According to r2SCAN+U shifted to the HSE06 gap, rhombohedral NiPdO3 (R-3) has a real part of the refractive index at 589 nm with the electric field perpendicular to c of 3.26 and a refractive index at 589 nm for light polarized along c of 3.28.
According to r2SCAN+U, orthorhombic ZnCrO(AsO4) (Pnma) has an absolute difference between majority- and minority-spin VBM energies of 1.13 eV and an energy separation between the spin-up and spin-down conduction band minima of 0.30 eV.
At the r2SCAN level, Sc3Zr3CuTe2 (P-62m) shows a real part of the dielectric function at 633 nm of 1.1 and an imaginary part of the dielectric function at 633 nm of 22.
At the r2SCAN+rVV10 level, Rb2Ca2SbP (P4mm) shows an E(VB) − E(VB−1) of 0.00 eV.
At the r2SCAN level, orthorhombic La4CoSnSb (Cmcm) shows a volume per atom of 31.5 Å³ per atom.
At the r2SCAN level, monoclinic Sc5Se7 (C2/m) shows a mean imaginary part of the interband dielectric function from 800 to 2500 nm of 4.2.
At the r2SCAN level, hexagonal Zr5Pb3Sb (P63/mcm) shows an imaginary part of the interband dielectric function at 0.5 eV of 45, an imaginary part of the interband dielectric function at 0.75 eV of 39, an imaginary part of the interband dielectric function at 1 eV of 32, an imaginary part of the interband dielectric function at 1.25 eV of 26, an imaginary part of the interband dielectric function at 1.5 eV of 21 and an imaginary part of the interband dielectric function at 2 eV of 16.
According to r2SCAN+SOC, Ca3P4O13 (C2/c) has a spin splitting of the valence band of 0.00 meV, a valence-band linear Rashba/Dresselhaus spin-splitting coefficient of 0.00 eV Å, a conduction-band spin splitting of 0.00 meV and a conduction-band spin-splitting constant α of 0.00 eV Å.
According to r2SCAN+rVV10, inverse perovskite Ba3PbO (remark: metallic, and in good metals electrons carry most of the heat) has a Pugh's ductility index (B/G) of 1.44, a compressional wave velocity of 3.48 km/s, a vt of 2.09 km/s, an average sound velocity of 2.31 km/s, a ΘD of 216 K and a minimum lattice thermal conductivity of 0.42 W/m·K.
According to r2SCAN, Sc4PbC2S (P-6m2) has an imaginary part of the interband dielectric function at 3 eV of 9.1 and an imaginary part of the interband dielectric function at 5 eV of 7.8.
At the HSE06 level, MoTe2O7 (P21/c) shows a calculated E_gap of 4.04 eV.
At the r2SCAN level, cubic La21Fe8C12Bi7 (Fm-3m) shows a magnitude of ms(Fe) with SOC of 2.00 μ_B.
According to r2SCAN, cubic CdAl2Se4 (Fd-3m) has a pressure derivative of the band gap of 92.1 meV/GPa, a calculated change in band gap per unit volumetric strain of -6.57 eV, a calculated dE_g^dir/d ln V of -6.52 eV and a B of 71.4 GPa. When CdAl2Se4 (I-4) is measured, the bulk modulus is 52.1 GPa (at room temperature, by high-pressure x-ray diffraction).
According to r2SCAN, trigonal Cs3K2YF9 (P-3m1) has a ħω_p of 0.38 eV, an RMS Fermi velocity of 0.45 ×10⁵ m/s, a product of electrical resistivity ρ and carrier mean free path λ of 200 ×10⁻¹⁶ Ω m², a lowest Drude plasma frequency of 0.10 eV, a largest intraband plasma frequency of 0.46 eV and a ρλ product along the best axis of 140 ×10⁻¹⁶ Ω m².
At the r2SCAN level, monoclinic Ba2LaTaO6 (C2/m) shows a single-crystal elastic constant C11 of 216 GPa, a single-crystal elastic constant C12 of 72.8 GPa, a single-crystal elastic constant C13 of 101 GPa, a single-crystal elastic constant C22 of 204 GPa, a single-crystal elastic constant C23 of 108 GPa and a single-crystal elastic constant C33 of 207 GPa.
At the HSE06 level, RbK3As2O5 (Cm) shows a calculated E_gap of 4.55 eV.
At the r2SCAN level, La2Rh5B4 (Fmmm) shows an electron occupation of the 5d subshell per lanthanum atom of 2.0, an occupied La 5d band center relative to the Fermi level of -3.29 eV, an electron occupation of the 4f subshell per lanthanum atom of 0.2, an occupied La 4f band center relative to the Fermi level of -2.48 eV, an electron occupation of the 4d subshell per rhodium atom of 8.1 and an occupied Rh 4d band center relative to the Fermi level of -3.71 eV.
At the r2SCAN+rVV10 shifted to the HSE06 gap level, monoclinic CsLaSiSe4 (P21) shows a zero-frequency electronic refractive index of 2.29, an ε_inf of 5.26, an optical constant n at 589 nm of 2.42, a Δn(λ → ∞) of 0.084, a birefringence at a wavelength of 589 nm of 0.114 and an Abbe's number of 13.
At the r2SCAN level, hexagonal LiGdSn (P63mc) shows a D(EF) with spin-orbit interaction of 0.12 per eV per atom.
At the r2SCAN level, YMgCrS4 (Imma) shows a mean Y Bader volume of 13.9 Å^3, a mean Mg Bader volume of 6.7 Å^3, a mean Cr Bader volume of 10.3 Å^3 and a mean S Bader volume of 30.3 Å^3.
According to r2SCAN, Y3ZnGa12 (P4/mmm) has a lightness (L*) of 90, a redness (a*) of 0.00, a colour coordinate b* of 0.00 and a CIELAB chroma of 0.00.
At the r2SCAN level, LuNi2Al3 (P6/mmm) shows a ħω_p (intraband, unscreened) of 4.27 eV, a lowest principal unscreened plasma frequency of 3.87 eV, a lowest plasmon frequency of 16.06 eV, a LSPR quality factor −ε′/ε″ (λ = 633 nm) of 0.07, a solar energy absorption of an opaque layer of 39 % and a visible light transmission (VLT) through a 10 nm film of 32 %.
According to r2SCAN+rVV10, monoclinic C5NCl5 (Pc) has a volume per atom of 17.9 Å³ per atom.
According to HSE06, triclinic C8H8N4S (P-1) has a calculated E_gap of 3.34 eV.
At the r2SCAN level, orthorhombic TlMnAuS2 (Cmme) shows a DOS effective mass md* of the conduction band of 0.52 m0, an effective density of states in the conduction band at 300 K of 9.5e+18 cm^-3, a gap to the next-higher conduction band in the same spin channel of 0.22 eV, an effective mass of holes of 0.91 m0, a DOS effective mass m*_DOS (holes) of 2.0 m0 and an effective density of states in the valence band at 300 K of 7.1e+19 cm^-3.
At the r2SCAN+U shifted to the HSE06 gap level, CuFeAu2O6 (C2/c) shows a zero-frequency electronic refractive index of 3.09, an ε_inf of 9.54, an optical constant n at 589 nm of 3.69, a Δn(λ → ∞) of 0.345, a birefringence at a wavelength of 589 nm of 0.438 and a photon energy hν at the 1 per micron onset of direct absorption of 1.32 eV.
According to r2SCAN+rVV10, LaMn4Se8 (R-3m) has an average Bader charge of La of 1.87 e, an average Bader charge of Mn of 1.20 e and an average Bader charge of Se of -0.83 e.
At the r2SCAN shifted to the HSE06 gap level, TlBiF6 (P-31c) shows a real part of the refractive index at 589 nm with the electric field perpendicular to c of 1.70 and a refractive index at 589 nm for light polarized along c of 1.76.
According to r2SCAN, Pd4AuZn5 (P4/mmm) has a real part of the dielectric function at 633 nm of -9.7 and an imaginary part of the dielectric function at 633 nm of 7.4.
According to r2SCAN, tetragonal Ca4In2N (I41/amd) has an electron occupation of the 5s subshell per indium atom of 1.5, an occupied In 5s band center relative to the Fermi level of -5.18 eV, an electron occupation of the 5p subshell per indium atom of 3.0, an occupied In 5p band center relative to the Fermi level of -1.28 eV, an electron occupation of the 2p subshell per nitrogen atom of 4.9 and an occupied N 2p band center relative to the Fermi level of -2.22 eV.
At the r2SCAN+rVV10 level, monoclinic C5H6AgNO3 (P21/c) shows a shear modulus of 7.7 GPa, a Young's modulus of elasticity of 20.3 GPa, a ν of 0.32, a density ρ of 2.69 g/cc, a B of 15.9 GPa and a universal elastic anisotropy index of 3.7.
At the r2SCAN level, ZrTi3Ir4 (P4/mmm) shows a B0 of 226 GPa.